Calculated properties

Ge13SiC2 (Cm), -3% uniaxial strain along [001], other dimensions held by r²SCAN → nearest-neighbor distance averaged over all atoms 2.217 angstrom, distance from silicon to the closest atom in its first coordination shell 2.308 angstrom, longest Si bond length in the first coordination shell 2.400 angstrom
ordered Mg0.75Cd0.25O (Pmmm, no. 47) by PBEsol → hole effective mass (harmonic mean over directions) 1.212 m₀
half-Heusler TiPtGe (F-43m, no. 216), biaxial ε_∥ = -1.2%, (110) plane by r²SCAN (remark: doubtful) → electron band mass 0.56 m₀
ordered Mg0.25Cd0.75Se (P2_1/m, no. 11), lattice fixed to that of MgCd3S4 by r²SCAN → nearest-neighbor distance averaged over all atoms 2.675 angstrom, mean bond length between the Se site and its 6 nearest neighbours 2.701 angstrom
MgCdY6Sn4 (P4/mmm) by LDA (remark: doubtful: it includes the strain energy of another functional's geometry) → heat of formation -0.57 eV per atom
Ge3SbO4F3 (P1, no. 1) by PBEsol → hole effective mass (harmonic mean over directions) 2.188 m₀
Rh6CoPt (Cmmm, no. 65) by PBEsol → v_L (polycrystal) 6.000 km s⁻¹, polycrystalline shear wave velocity 3.377 km s⁻¹, θ_D from the mean sound velocity 470.9 K
Ti2TaS2Se4 (P3m1, no. 156), lattice fixed to that of Ti2VS2Se4 by HSE06+D3(BJ) → calculated energy gap 0.00 eV
C5H7N3O3 (P2_1/c, no. 14), P = 2 GPa by HSE06+D3(BJ) → calculated minimum direct band gap 3.129 eV
ZrPt3Ge2Si2 (Pm, no. 6) by HSE06 → calculated energy gap 0.00 eV
CrRhNi6 (P4/mmm, no. 123) by PET-OMat-S (machine-learned potential) → volume per atom 11.4 Å³/atom
C7H9N (Fdd2) by HSE06+D3 → volume per atom 9.1 Å³/atom [experiment: volume 9.48 Å³/atom (120 K, diffraction)]
SrBi2PbO6 (R3, no. 146) by HSE06 → calculated minimum direct band gap 3.121 eV, median energy of optical excitations 6.809 eV
S (P3221), +1.5% uniaxial strain along [0001], other dimensions held by HSE06+D3 → calculated energy gap 3.27 eV [experiment: unstrained S (native sulfur, Fddd): band gap 2.6 eV (approximate)]
CoAuAgIn (I-4m2, no. 119), P = 6 GPa by r²SCAN+rVV10 (remark: doubtful) → calculated energy gap 0.00 eV
Zr3Co2PdAl3 (P-62m) by HSEsol → density of states within about 0.2 eV of the Fermi energy 0.289 states/eV per atom
PbMgZn2Te4 (P3m1, no. 156) by r²SCAN+D3(BJ) → hole effective mass (harmonic mean over directions) 0.582 m₀
AgAuAl2O4 (C2, no. 5) by HSE06+D3 (remark: doubtful: it relaxed to a cell whose proportions differ from the given one's by over 8%) → volume per atom 17.0 Å³/atom
MnRh2Cd4 (P4/mmm, no. 123), lattice fixed to that of MnRh2Ga4 by BEEF-vdW → magnetization M 0.00 μB/atom
beta-GaS, sheared by +6.75% between the [11-20] and [1-100] axes by LC-ωPBE → calculated minimum direct band gap 7.653 eV [experiment: unstrained GaS (hexagonal layered, P63/mmc): smallest direct gap 3.1 eV]
ordered Mo0.25W0.75Rh2 (Cm, no. 8), ordered Imm2 structure by r²SCAN → density of states within about 0.4 eV of the Fermi energy 0.709 states/eV per atom, E − E(Cm ordering) 0.138 meV/atom
ordered AlAs0.75Sb0.25 (P-4m2, no. 115) by DD-PBE0 → calculated energy gap 1.49 eV
Au3Cu2 (P-3m1, no. 164), +1.2% uniaxial strain parallel to [11-20] by r²SCAN → volume per atom 16.4 Å³/atom
HgO (R3m), on the lattice of CdO by PBEsol → reflectivity R(λ = 589 nm) 24.51 %, RI at 589 nm 2.586, k (589 nm) 0.918, RI at 193 nm 1.957, k (193 nm) 0.410 [experiment: unstrained HgO (yellow, Pnma): refractive index 2.37]
Li3GaN2 (Ia-3, no. 206), biaxial ε_∥ = -2%, (110) plane by PET-OMat-S (machine-learned potential) → volume per atom 9.1 Å³/atom [experiment: unstrained Li3GaN2 (Ia-3): volume 9.20 Å³/atom (diffraction)]
BaYCu2Pb2 (P-3m1) by HSE06 (remark: doubtful: it includes the strain energy of another functional's geometry) → heat of formation -0.50 eV per atom
YPd2Zn (P63/mmc) by PET-OMAD-S (machine-learned potential) → volume per atom 18.1 Å³/atom
SrPtGe3 (I4mm, no. 107), biaxial ε_∥ = -4.5%, (001) plane by PBEsol → volume per atom 19.4 Å³/atom
Mn3Fe2Co3 (Pmm2, no. 25) by HISS → magnetization M 1.47 μB/atom
PtPd2Au (P4/mmm, no. 123) by r²SCAN → calculated energy gap 0.00 eV
Pb2CGe (R3m, no. 160), +1.5% uniaxial strain parallel to [0001] by PBEsol → density of states within about 0.2 eV of the Fermi energy 0.272 states/eV per atom, average v_F 5.812 10⁵ m/s, strain-induced change in total energy 1.543 meV/atom, uniaxial tensile stress (negative in compression) 1.148 GPa
Ti3VS3Se5 (P3m1) by GAM (remark: doubtful: the average over energy may be far from the value at the Fermi level itself, and can even change the other way) → density of states within about 0.4 eV of the Fermi energy 0.463 states/eV per atom